First-principles data

Q: What does LDA give for In$_3$GaTe$_{10}$ (space group Cm, no. 8)?
A: The electron effective mass is 0.21 electron masses.

Task: estimate the MACE-MPA-0 (machine-learned potential) result for Ta$_3$WNi$_2$ (space group Fmm2, no. 42).
Answer: shear modulus (Hill average) 70.23 GPa, Young's modulus (Hill average) 193.0 GPa, highest zone-centre vibration of the computed cell 243.2 cm⁻¹, energy of mixing from W2Ni and Ta2Ni in the I4/mcm structure -24.06 meV/atom, Poisson's ratio (Hill average) 0.374 and longitudinal speed of sound in a polycrystal 4.772 km/s

Task: estimate the HSE06 result for SrLaAuGa (space group F$\bar{4}$3m, no. 216) (remark: without LO-TO splitting).
Answer: highest zone-center phonon 131 cm⁻¹

Task: estimate the r²SCAN result for Mg2ZnO3 (space group P-6m2) (-1% biaxial strain in the (0001) plane).
Answer: volume 11.0 Å³ per atom

In the lab, InTaO4 (P2/c) shows a volume of 11.98 Å³/atom (diffraction).
Task: estimate the LDA result for InTaO4 (space group C2/m).
Answer: volume 14.0 Å³ per atom

Task: estimate the PET-OMat-S (machine-learned potential) result for MgAg2SnS4 (space group P-42m).
Answer: formation energy -0.54 eV per atom

Q: What does PBE0 give for Ag2Cu2TiTe4 (space group I-42m) (remark: without LO-TO splitting)?
A: The highest zone-center phonon is 278 cm⁻¹.

Q: What does HSE03 give for BaCuAuF$_6$ (space group C2, no. 5) (remark: without LO-TO splitting)?
A: The highest zone-center phonon is 554 cm⁻¹.

Task: estimate the HSE06 result for In$_4$AsSb$_3$ (space group R3m, no. 160).
Answer: calculated band gap 0.00 eV

Task: estimate the AM05 result for CdHfN$_2$ (space group R$\bar{3}$m, no. 166).
Answer: calculated band gap 1.75 eV

Task: estimate the PET-MAD-S 1.6 (machine-learned potential) result for defect chalcopyrite MgGa$_2$Se$_4$.
Answer: formation energy -0.94 eV per atom

Task: estimate the AM05 result for Sn$_3$Si$_4$C$_3$ (space group Cm, no. 8).
Answer: volume 16.3 Å³ per atom

Q: What does PET-MAD-S 1.6 (machine-learned potential) give for V$_2$BC (space group Amm2, no. 38) (remark: without LO-TO splitting)?
A: The highest zone-center phonon is 684 cm⁻¹.

Q: What does PBEsol give for CaNbNO2 (space group P4mm)?
A: The volume is 13.4 Å³ per atom.

Task: estimate the HSEsol+SOC result for Ba$_2$NF (space group R$\bar{3}$m, no. 166) (ε$_{biax}$ = +1.6% in the (0001) plane).
Answer: calculated smallest direct gap 1.790 eV

Task: estimate the r²SCAN result for HfS (space group I4$_1$md, no. 109) (ε$_{biax}$ = -2% in the (001) plane).
Answer: strain normal to the (001) plane 1.514 %